YAuGe (P63mc) by r2SCANh → lattice constant a 4.416 Å, lattice constant c 7.394 Å; vs experiment: a = 4.41, c = 7.309 Å (diffraction)
jeppeite (K₂Ti₆O₁₃) by r2SCAN+D3 → lattice constant a 15.526 Å, lattice constant b 3.779 Å, lattice constant c 9.112 Å, cell angle β 99.64 degrees
infinite-layer LaNiO₂ by rVV10 → lattice constant a 3.994 Å, lattice constant c 3.400 Å; vs experiment: a = 3.958, c = 3.363 Å (infinite-layer tetragonal, 300 K, powder XRD)
alpha-InCl (P213) by vdW-DF-cx → lattice constant a 12.122 Å; vs experiment: a = 12.368 Å (cubic)
bcc Li by PBE+D3 → lattice constant a 3.322 Å; vs experiment: a = 3.509 Å (cI2, 298 K)
KEuPSe₄ (P2₁/m) by HSE06+D3 → lattice constant a 6.731 Å, lattice constant b 6.897 Å, lattice constant c 8.727 Å, cell angle β 108.09 degrees; vs experiment: a = 6.847, b = 6.952, c = 9.044 Å (crystal structure refinement, on the paper's own axes)
MnPSe₃ (R3̄) by DFT (PBE) → lattice constant a 6.392 Å, lattice constant c 22.970 Å; vs experiment: a = 6.387, c = 19.996 Å (rhombohedral layered van der Waals, hexagonal setting, diffraction)
Nb5Ge3 (I4/mcm) by optB86b-vdW → lattice constant a 10.167 Å, lattice constant c 5.129 Å; vs experiment: a = 10.148, c = 5.152 Å (α, Mo5Si3 type)
AsI₃ (R3̄) by PBE0 → lattice constant a 7.570 Å, lattice constant c 23.395 Å; vs experiment: a = 7.215, c = 21.468 Å
inverse Heusler Fe2CoSi (F-43m) by vdW-DF-cx → lattice constant a 5.549 Å; vs experiment: a = 5.64 Å (polycrystal, 295 K, powder X-ray diffraction)
EuVO4 (I41/amd) by DFT (PBEsol) → lattice constant a 7.235 Å, lattice constant c 6.324 Å; vs experiment: a = 7.241, c = 6.368 Å (zircon, 300 K, powder XRD)
orthorhombic SiSe₂ by vdW-DF3-opt2 → lattice constant a 5.976 Å, lattice constant b 9.293 Å, lattice constant c 5.888 Å; vs experiment: a = 5.998, b = 9.669, c = 5.851 Å (diffraction, on the paper's own axes)
GdRh₂Si₂ (I4/mmm) by HSEsol → lattice constant a 4.008 Å, lattice constant c 9.937 Å; vs experiment: a = 4.042, c = 9.986 Å (ThCr2Si2-type tetragonal, powder X-ray diffraction)
Nb₂AlC MAX phase (P6₃/mmc) by r2SCAN meta-GGA → lattice constant a 3.104 Å, lattice constant c 13.954 Å; vs experiment: a = 3.1, c = 13.8 Å (MAX phase)
B2 TiNi (Pm-3m) by r2SCAN-L → lattice constant a 2.998 Å; vs experiment: a = 3.01 Å (CsCl type)
ordered In₀.₅Al₀.₅P (I4̄2d) by vdW-DF3-opt2 → lattice constant a 5.696 Å, lattice constant c 11.342 Å